When AgInSe2(11-20) (space group P3m1) (6.4 Å film) is calculated with DFT (LDA), the γ_surf is 0.33 J m⁻².
We ran HSE06@PBE on the (001) surface of rock-salt MgS (space group Fm-3m) (10.4 Å film) and found that its calculated minimum direct band gap is 4.264 eV.
Measurements on CsPbBr3 (orthorhombic perovskite, Pnma) find an ionisation energy of 5.61 eV (film, UPS). We ran DFT-PBEsol on orthorhombic CsPbBr3(010) (9.1 Å film) and found that its ionization energy is 5.91 eV.
When PtRu2GaAl2(100) (space group Cmmm) (10.6 Å film) is calculated with DFT-PBE, the γ_surf is 1.91 J m⁻².
When a two-dimensional (2D) nanosheet of Al3In2GaSe6 is calculated with DFT-r2SCAN (remark: doubtful), the ionization energy is 6.10 eV.
We ran rSCAN on the Zr_Hf defect (site 2 of 3) in HfTiN2 (space group P3m1) (1 in 12) and found that its density of electronic states g(E) within roughly 0.4 eV on either side of the Fermi level is 0.357 states/eV per atom.
When B3Sb2As(100) (space group Imm2) (3.6 Å film) is calculated with SCAN (remark: doubtful: it includes the strain energy of another functional's geometry), the γ_surf is 1.01 J m⁻².
We ran HSE06@PBE on BaZnAsF (space group P4/nmm) and found that its calculated band gap is 0.93 eV.
When the neutral v_Ge defect (next to 2 S and 1 Se) in a sheet of Ge2SSe (36-atom cell, from the pure elements) is calculated with DFT-PBEsol, the ΔE_f is 0.79 eV.
When the neutral C_i defect in EuGe2-type CaSi2 (space group P-3m1) (27-atom cell, Ca-rich) is calculated with DFT-PBE (remark: doubtful: it includes the strain energy of another functional's geometry), the ΔE_f is 1.98 eV.
When MgZnO2 (space group P3m1) is calculated with DFT-PBEsol, the a-axis lattice constant is 3.266 angstrom, the length of lattice vector c is 5.125 angstrom, the density is 4.269 g cm⁻³, the mean nearest-neighbor separation is 1.972 angstrom and the separation of the closest pair of atoms is 1.964 angstrom.
We ran DFT-PBEsol on the Cs_Ba defect in Ba2Ag2PBi (space group P-6m2) (12.5% Cs) and found that its a-axis lattice constant is 4.680 angstrom, its length of lattice vector c is 9.261 angstrom, its mean distance between the dopant and its 12 nearest neighbours is 3.630 angstrom and its relative variation of the volume per atom is 2.192 %.
We ran DFT-PBE on the (111) surface of L12 Pd3Fe (space group Pm-3m) (8.8 Å film) and found that its electron work function is 4.97 eV.
We ran DFT-PBE on the (110) facet of hawleyite (CdS) (6.2 Å film) and found that its γ_surf is 0.38 J m⁻².
When NiMn(10-10) (space group R-3m) (4.9 Å film) is calculated with DFT-r2SCAN (remark: doubtful), the density of electronic states g(E) within roughly 0.2 eV on either side of the Fermi level is 1.662 states/eV per atom.
We ran DFT-PBEsol on HfTiO4(001) (space group P21) (10.1 Å film) and found that its mean nearest-neighbor separation is 1.969 angstrom, its separation of the film's two opposite outermost atomic planes is 9.333 angstrom and its separation of the closest pair of atoms is 1.898 angstrom.
As measured, GeSe (orthorhombic (GeS-type, Pnma)) has an ionisation energy of 5.47 eV (photoemission). When a two-dimensional (2D) nanosheet of α-GeSe (space group Pnma) (2 layers) is calculated with DFT (LDA), the ionization energy is 4.47 eV.
When GeSiO4 (space group Cmmm) is calculated with DFT-PBEsol, the a-axis lattice constant is 6.086 angstrom, the b lattice parameter is 6.142 angstrom and the length of lattice vector c is 2.795 angstrom.
When C54 TiSi2(010) (space group Fddd) (4.1 Å film) is calculated with AM05, the density of electronic states g(E) within roughly 0.2 eV on either side of the Fermi level is 0.775 states/eV per atom.
When Li4CdP2(11-20) (space group R-3m) (6.6 Å film) is calculated with DFT-r2SCAN (remark: doubtful: it includes the strain energy of another functional's geometry), the γ_surf is 0.57 J m⁻².
When NaCuO2(010) (space group C2/m) (5.5 Å film) is calculated with DFT-PBE, the γ_surf is 2.11 J m⁻².
We ran DFT (LDA) on a (100) slab of ThCo2As2 (about 8 Å thick (on the ordered crystal's own axes)) and found that its total magnetic moment per atom is 0.07 μB per atom.
We ran PET-OMat-S+D3(BJ) (machine-learned potential) on P substituting for Te in ZnTe (space group F-43m) (1 in 16) and found that its substitution energy is 0.59 eV.
We ran DFT-PBE on the (110) surface of MnFe (space group P4/mmm) (8.6 Å film) (remark: doubtful) and found that its density of electronic states g(E) within roughly 0.2 eV on either side of the Fermi level is 1.823 states/eV per atom.
We ran DFT-r2SCAN on BaTaO3 (space group Pm-3m) and found that its density of electronic states g(E) within roughly 0.4 eV on either side of the Fermi level is 0.233 states/eV per atom.
We ran BLYP on NbFeZn2(110) (space group P4/mmm) (7.7 Å film) (remark: doubtful: it includes the strain energy of another functional's geometry) and found that its γ_surf is 1.00 J m⁻².
When the neutral v_Se defect in Ag2InGaSe4 (space group I-4) (32-atom cell) is calculated with DFT-PBEsol, the mean outward relaxation of the nearest neighbours around the defect is 0.139 angstrom and the largest displacement of a host atom is 0.877 angstrom.
When a two-dimensional (2D) nanosheet of WMo2S6 (space group Cm) (1 layer) is calculated with DFT-PBE, the ionization energy is 5.85 eV.
When Cu2Sb-type MnAlGe(100) (9.6 Å film) is calculated with DFT-PBEsol, the mean nearest-neighbor separation is 2.473 angstrom, the separation of the film's two opposite outermost atomic planes is 7.984 angstrom and the separation of the closest pair of atoms is 2.432 angstrom.
When a two-dimensional (2D) nanosheet of MgAu2SiS4 (space group Pmn21) (2 layers) is calculated with DFT (LDA), the ionization energy is 5.61 eV.
We ran CHGNet 0.3.0 (machine-learned potential) on L11 CoPt(11-20) (space group R-3m) (8.0 Å film) and found that its γ_surf is 1.31 J m⁻².
When Ti2SiGe (space group Pmmm) is calculated with BLYP (remark: doubtful: it includes the strain energy of another functional's geometry), the E_f is -0.23 eV/atom.